How well do first-principles methods describe C8H4Cu3IN8 (C2/m)?

Volume: calculated: r²SCAN+rVV10 11.39 Å³/atom | measured: 11.83 Å³/atom (100 K, diffraction)